Calculated properties

| crystal | symmetry | case | method | remark | result | measured |
|---|---|---|---|---|---|---|
| barium strontium fluoride BaSrF4 | R-3m | - | DFT (PBE) | - | lattice constant a 4.297 Å; lattice constant c 21.03 Å | - |
| Mg2SnSiN4 | I-4 | substitutional bismuth impurity at the magnesium site (Bi_Mg) (site 2 of 2), 1 out of 8 | PET-OMat-S (machine-learned potential) | - | substitution energy 4.6 eV | - |
| IrCuAl2 intermetallic | Cmme | - | r2SCAN meta-GGA | - | volume 13 Å³/atom | - |
| TiO2 | Imma | N substituting for O (site 1 of 2), under +3% of biaxial strain in the (100) plane, 12.5% N | HSE03 | - | calculated gap between filled and empty levels 1.498 eV; net spin moment of the cell 1 μB; largest spin moment on one atom 0.603 μB | - |
| indium gallium selenide InGa3Se4 | P21/m | neutral indium vacancy defect (Vac_In), 32-atom cell, μi = μi(pure element) | DFT (PBE) | doubtful: it includes the strain energy of another functional's geometry | formation energy 1.9 eV | - |
| altaite (lead telluride) | - | (001) surface plane, 19.7-Å-thick slab | r2SCAN meta-GGA | - | ionization potential 4.8 eV | PbTe (Fm-3m): ionisation energy 4.9 eV (photoemission threshold) |
| Ag2Al2Se3S | C2 | - | MACE-MPA-0 (machine-learned potential) | - | formation energy -0.7 eV/atom | - |
| cubic barium stannate | Pm-3m | - | DFT (PBEsol) | - | bulk modulus 149 GPa | bulk modulus 178 GPa (cubic perovskite, powder, high-pressure x-ray diffraction) |
| Na4SeS5 | Cm | - | r2SCAN+rVV10 | doubtful | electron effective mass 0.54 m_e | - |
| alpha-quartz BeF2 | P3121 | (0001) surface, 10.4 Å film | PBE0@PBE | - | calculated smallest direct gap 10.22 eV | - |
| Mg3Sn intermetallic | P63/mmc | (0001) surface plane, 13.0-Å-thick slab | DFT (PBEsol) | - | work function 3.7 eV | - |
| gallium aluminum nitride GaAlN2 | P3m1 | (11-20) surface plane, 9.4-Å-thick slab | DFT-LDA | - | ionization potential 6.1 eV | - |
| magnesium aluminum antimonide Mg4AlSb | R-3m | (11-20) surface plane, 4.7-Å-thick slab | DFT (PBEsol) | - | mean distance to the nearest neighbour 2.763 Å; distance between the film's outermost nuclei 2.554 Å; shortest distance between two atoms 2.707 Å | - |
| MoP2 | Cmc21 | (010) surface, 22.3 Å film | DFT (PBEsol) | - | work function 4.8 eV | - |
| GeSi9 | R3m | Sb substituting for Ge, 1 in 4 | GFN1-xTB (tight binding) | - | calculated widest gap near the Fermi level 0.284 eV; calculated gap between filled and empty levels 0.000 eV | - |
| indium gallium nitride InGaN2 | - | (11-20)-oriented film, ca. 8 Å thick, in the ordered crystal's own setting | DFT-LDA | - | ionization potential 5.7 eV | - |
| BiSb3S6 | Cm | - | r2SCAN+D3(BJ) | - | formation energy -0.3 eV/atom | - |
| Sn3Ge2Si | P3m1 | - | GFN1-xTB (tight binding) | - | elastic constant C44 21.53 GPa | - |
| tin hafnium oxide SnHfO4 | Cmmm | (100) surface plane, 13.5-Å-thick slab | DFT (PBEsol) | - | calculated band gap 1.4 eV | - |
| zirconium cobalt nickel silicide Zr2CoNi3Si4 | C222 | - | DFT-LDA | - | density of states within about 0.4 eV of the Fermi level 0.630 states/eV per atom; spin polarisation near the Fermi level -1.68 %; largest spin moment on one atom 0.444 μB | - |
| rock-salt RbF | Fm-3m | (001) surface, 14.4 Å film | SCAN | - | ionization potential 6.1 eV | - |
| gallium aluminum indium phosphide GaAlInP3 | P3m1 | substitutional zinc impurity at the aluminum site (Zn_Al), 1 out of 4 | DFT (PBEsol) | - | substitution energy 1.2 eV | - |
| PbSnSTe | R3m | neutral tin vacancy defect (Vac_Sn), 28-atom cell, μi = μi(pure element) | DFT (PBEsol) | doubtful | formation energy 0.9 eV | - |
| hafnium oxide (100) surface | Pca21 | 10.5-Å-thick slab | r2SCAN meta-GGA | - | calculated smallest direct gap 4.571 eV | bulk HfO2 (monoclinic, P21/c): smallest direct gap 5.61 eV (powder, 300 K, diffuse reflectance) |
| tin silicide SnSi3 | R3m | - | HSE06 hybrid DFT | - | calculated band gap 0.8 eV | - |
| NbSiAs (100) surface | P4/nmm | 7.0-Å-thick slab | DFT (PBE) | - | density of states within about 0.2 eV of the Fermi level 0.598 states/eV per atom | - |
| rutile tin dioxide | - | neutral native oxygen interstitial (O_i), supercell of 24 atoms | PBE0@PBE | - | calculated widest gap near the Fermi level 3.091 eV; calculated gap between filled and empty levels 3.091 eV | undoped SnO2 (rutile, P42/mnm): band gap 3.8 eV (powder, UV-vis-NIR diffuse reflectance) |
| ε-indium monoselenide | P-6m2 | two-dimensional structure, 3-layer stack | HSEsol | - | electron affinity 4.5 eV | InSe (layered, R3m): electron affinity 4.45 eV (few layers) |
| LiGd3Ag4 intermetallic | Im-3m | - | PET-OMat-S (machine-learned potential) | - | volume 24 Å³/atom | - |
| Ge2Sb2Se5 (010) surface | Cm | 8.4-Å-thick slab | DFT (PBE) | doubtful: it includes the strain energy of another functional's geometry | surface energy 0.2 J/m2 | - |
| Cs2SnI6 | Fm-3m | neutral Cs interstitial, 36-atom cell, from the pure elements | SevenNet-0 (machine-learned potential) | - | formation energy -2.1 eV | - |
| tantalum arsenide Ta5As4 | I4/m | (110) surface plane, 20.8-Å-thick slab | DFT (PBEsol) | - | work function 4.1 eV | - |